gamma′-WCo3 by PET-OMat-S (machine-learned potential) (remark: without LO-TO splitting) → highest phonon wavenumber at q = 0 (without LO–TO splitting) 252 cm-1
Ir3Ni3GeSi2 (P-6, No. 174) by PET-OMat-S (machine-learned potential) (remark: without LO-TO splitting) → highest phonon wavenumber at q = 0 (without LO–TO splitting) 393 cm-1
wurtzite ZnO (P63mc, No. 186), -2% axial strain in the [11-20] direction by GGA-PBE (remark: without LO-TO splitting) → highest phonon wavenumber at q = 0 (without LO–TO splitting) 515 cm-1; vs expt.: unstrained ZnO (P63mc): highest zone-centre phonon = 551.7 cm⁻¹ (single crystal, 10 K, inelastic neutron scattering)
Si5Ge3 (P-43m, No. 215), -0.75% axial strain in the [110] direction by GGA-PBEsol (remark: without LO-TO splitting) → highest phonon wavenumber at q = 0 (without LO–TO splitting) 470 cm-1
TiSiO4 (C2, No. 5) by rigid-ion Morse (force field) (remark: without LO-TO splitting) → highest phonon wavenumber at q = 0 (without LO–TO splitting) 1066 cm-1
Ta2MoHg (Fm-3m, No. 225) by PET-MAD-S 1.6 (machine-learned potential) (remark: without LO-TO splitting) → highest phonon wavenumber at q = 0 (without LO–TO splitting) 174 cm-1
LaScO3 (P3m1, No. 156) by MACE-MPA-0+D3(BJ) (machine-learned potential) (remark: without LO-TO splitting) → highest phonon wavenumber at q = 0 (without LO–TO splitting) 566 cm-1
Mo2SSe2Te (P3m1, No. 156) by MACE-MPA-0+D3(BJ) (machine-learned potential) (remark: without LO-TO splitting) → highest phonon wavenumber at q = 0 (without LO–TO splitting) 413 cm-1